Computed values

[HISS] hexagonal Laves phase MgIr2(10-10), 13.4 Å thick film: calculated electronic band gap = 0.00 eV
[HISS] CdMn2Br6 (P-31m, no. 162), atomically thin sheet, 1 monolayer: calculated electronic band gap = 4.95 eV
[HSE06] WRu4Al3(100) (I4/mmm, no. 139), 8.5 Å thick film: calculated electronic band gap = 0.00 eV
[r²SCAN+rVV10] NbNiAl2 (P4/mmm): calculated electronic band gap = 0.00 eV
[LDA] Hf6CN (P312): calculated electronic band gap = 0.00 eV
[HSE06] Ruddlesden-Popper Sr2TiO4 (I4/mmm, no. 139): calculated electronic band gap = 3.55 eV [lab value: band gap = 3.5 eV (powder, UV-Vis against BaSO4)]
[r2SCAN] Ti2Fe3Sb2 (R3m, no. 160): calculated electronic band gap = 0.88 eV
[LDA] InGa3(100) (I4/mmm, no. 139), 10.2 Å thick film: calculated electronic band gap = 0.00 eV
[r2SCAN] GaB4As2P2Sb (P1, no. 1): calculated electronic band gap = 1.11 eV
[r2SCAN] Nb2CuCS2 (P3m1), (11-20) surface, 6.6 Å film: calculated electronic band gap = 0.00 eV
[r2SCAN] Mg5In (Amm2, no. 38): calculated electronic band gap = 0.00 eV
[LDA] Pt3CuAl6(11-20) (P3m1, no. 156), 8.4 Å thick film: calculated electronic band gap = 0.00 eV
[HSE06] Sr4Zn2SbP3 (Cm, no. 8): calculated electronic band gap = 1.20 eV
[HSE12s] BaIr(11-20) (P6_3/mmc, no. 194), 10.9 Å thick film: calculated electronic band gap = 0.00 eV
[HSE06] Sr2As (I4/mmm), (100) surface, 4.8 Å film (remark: doubtful: so small a gap may close between the k-points): calculated electronic band gap = 0.07 eV
[HSEsol] Ru2TaNbC3 (P-1, no. 2): calculated electronic band gap = 0.00 eV
[optB88-vdW] YZrHCl(11-20) (R3m, no. 160), 7.0 Å thick film (remark: doubtful: the gap is so narrow that the bands may be crossed or inverted): calculated electronic band gap = 0.11 eV
[HSE06] Mo2W6Cr (Immm): calculated electronic band gap = 0.00 eV
[HSE06] HgZn4S3Te2 (R3m, no. 160): calculated electronic band gap = 0.95 eV
[HSE06+D3] MgSb2F8 (C2/m): calculated electronic band gap = 6.15 eV
[HISS] Ag2WSe4 (I-42m, no. 121): calculated electronic band gap = 1.85 eV
[optB86b-vdW] ScIrGa(100) (Pnma, no. 62), 9.5 Å thick film: calculated electronic band gap = 0.00 eV
[PBEsol] SrCaPtCuAl4 (Pm): calculated electronic band gap = 0.00 eV
[HSE06] HfNb2VN4 (P3m1, no. 156): calculated electronic band gap = 0.00 eV